Simulation summary

MgBaF4 [Cmcm, no. 63] by DFT-PBEsol → calculated bandgap energy 7.06 eV; vs observed: MgBaF4 (Cmc21): optical gap = 9.5 eV (absorption onset from transmission and excitation spectra)
MgLu2O4 [Fd-3m] by AM05 → orientationally averaged effective hole mass (harmonic average) 1.113 m_e